PBE gives a (100)-oriented CaBe2Ge2-type Ni2LaAs2 surface (6.3 Å thick) a computed energy gap of 0.00 eV. PBEsol gives a (110)-oriented face-centered cubic metallic rhodium surface (4.0 Å thick) a computed energy gap of 0.00 eV. When bulk Rh (Fm-3m) is measured, the band gap is 0 eV (a metal, no gap). HSE06 gives the (11-20) surface of MgCdS2 [P3m1] (6.2 Å film) a computed energy gap of 3.55 eV. LDA predicts that the (100) surface of ScNbSi2 [Pmn21] (3.7 Å film) (remark: doubtful: the gap is so narrow that the bands may be crossed or inverted) has a computed energy gap of 0.02 eV.